Pb2Si3Ge5 (I-4m2, #119) by PET-MAD-S 1.6 (machine-learned potential) -> formation energy 0.16 eV/atom
Pt2GeSi (Pmc21) by WC (remark: doubtful: it includes the strain energy of another functional's geometry) -> formation energy -0.56 eV/atom
TaNbP2 (C2, #5), C2 order by PET-OMat-S (machine-learned potential) -> formation energy -0.96 eV/atom
ScAlAs2 (P4/mmm, #123) by WC -> formation energy -0.75 eV/atom
AgInFe2Te4 (I-42m, #121) by MACE-MPA-0 (machine-learned potential) -> formation energy -0.03 eV/atom
TiCd2 (P63/mmc, #194) by PBE -> formation energy 0.17 eV/atom
ZnIn2P2Br2 (R3m) by LDA -> formation energy -0.30 eV/atom
SnOHCl (Pmm2, #25) by LDA (remark: doubtful: it includes the strain energy of another functional's geometry) -> formation energy -1.16 eV/atom
Mo6NiTe8 (R-3, #148) by PBE (remark: doubtful: it includes the strain energy of another functional's geometry) -> formation energy -0.14 eV/atom
GeBi3SbSe7 (P3m1, #156) by r²SCAN+rVV10 -> formation energy -0.36 eV/atom
AsSbSeTe2 (Imm2, #44) by MACE-MPA-0 (machine-learned potential) -> formation energy 0.01 eV/atom
Chevrel-phase Mo6TlS8 by PBE (remark: doubtful: it includes the strain energy of another functional's geometry) -> formation energy -0.68 eV/atom
HfTi3NbN5 (I4mm, #107) by r2SCAN -> formation energy -1.81 eV/atom
NbSnS3Se (P3m1, #156) by SevenNet-l3i5 (machine-learned potential) (remark: doubtful: it includes the strain energy of another functional's geometry) -> formation energy -0.47 eV/atom
PbNbO3 (Pm-3m, #221) by r2SCAN (remark: doubtful: it includes the strain energy of another functional's geometry) -> formation energy -2.13 eV/atom
SnGeSSe3 (P3m1) by PBE+D3(BJ) -> formation energy -0.30 eV/atom
PtNiCo2 (P4mm, #99) by PET-OMat-S (machine-learned potential) -> formation energy 0.03 eV/atom
BaIn2SiGe (I4mm, #107) by r2SCAN (remark: doubtful: it includes the strain energy of another functional's geometry) -> formation energy -0.28 eV/atom
Na4TeO5 (P-1, #2) by revPBE+D3(BJ) (remark: doubtful: it includes the strain energy of another functional's geometry) -> formation energy -1.64 eV/atom
Pd2In3 (P-3m1, #164) by PBE (remark: doubtful: it includes the strain energy of another functional's geometry) -> formation energy -0.43 eV/atom; vs measured: formation enthalpy = -285 kJ/mol (at 300 K, by direct drop calorimetry)
GeIn2S2Te2 (I-4m2, #119) by PET-MAD-S 1.6 (machine-learned potential) -> formation energy -0.27 eV/atom
Cd3Sn5S8 (Fmm2, #42) by MACE-MPA-0 (machine-learned potential) (remark: doubtful: it includes the strain energy of another functional's geometry) -> formation energy -0.29 eV/atom
Au5CoSn6 (P-3m1, #164) by r2SCAN -> formation energy -0.09 eV/atom
Ag4PdNiSn2 (Pm, #6) by SevenNet-0 (machine-learned potential) -> formation energy -0.08 eV/atom